Simulation summary

| Compound | Symmetry | System | Method | Remark | Result | measured |
|---|---|---|---|---|---|---|
| tetragonal ZrCoAs | P4/nmm, #129 | - | r2SCAN | - | formation energy -0.20 eV per atom | - |
| AlB2-type PuB2 | - | [0001] axis strained uniaxially by +1% | r2SCAN | not the ground state | density of states within about 0.2 eV of the Fermi level 1.004 states/eV per atom; mean Fermi velocity 2.405 10⁵ m/s; spin polarisation near the Fermi level 53.85 %; largest spin moment on one atom 4.170 μB; energy relative to the unstrained cell 1.005 meV/atom; uniaxial stress, positive in tension 2.747 GPa | - |
| η-AuSn4 | Ccce, #68 | [010] axis strained uniaxially by +1% | r2SCAN | - | volume 25.6 Å³ per atom | unstrained AuSn4 (Aea2): volume 24.84 Å³/atom (diffraction) |
| orthorhombic YCrFeCoC | Pmmm, #47 | -4.5% equibiaxial strain in (001), other strain components zero | LDA | - | density of states within about 0.2 eV of the Fermi level 0.905 states/eV per atom; largest spin moment on one atom 0.000 μB | - |
| monoclinic HfMoZr4N6 | Pm, #6 | - | r2SCAN+rVV10 | - | theoretical band gap 0.00 eV | - |
| triclinic ZrTeSe | P1, #1 | P1-type order, 58% pairs of dissimilar atoms | HSE06 | doubtful: it includes the strain energy of another functional's geometry | energy relative to the Cm order -33.57 meV/atom | - |
| tetragonal Zr8V | I4/mmm, #139 | - | SG4 | - | density of states within about 0.2 eV of the Fermi level 1.550 states/eV per atom | - |
| monoclinic Al2InGa5As7Sb | Pm, #6 | - | r2SCAN | - | volume 24.2 Å³ per atom | - |
| orthorhombic V6WPd | Fmmm, #69 | - | MACE-MPA-0 (machine-learned potential) | - | volume 13.9 Å³ per atom | - |
| tetragonal VNi2Al | P4/mmm, #123 | +2% (001) biaxial strain | HSE06 | without LO-TO splitting | highest zone-center phonon frequency 331 cm⁻¹ | - |
| cubic NaPbCoH6 | F-43m, #216 | - | PBEsol+SOC | - | theoretical smallest direct gap 1.154 eV | - |
| tetragonal Ag2UO4 | I4/mmm, #139 | - | SevenNet-0 (machine-learned potential) | - | elastic constant C44 7.72 GPa; Poisson's ratio (Hill average) 0.414 | - |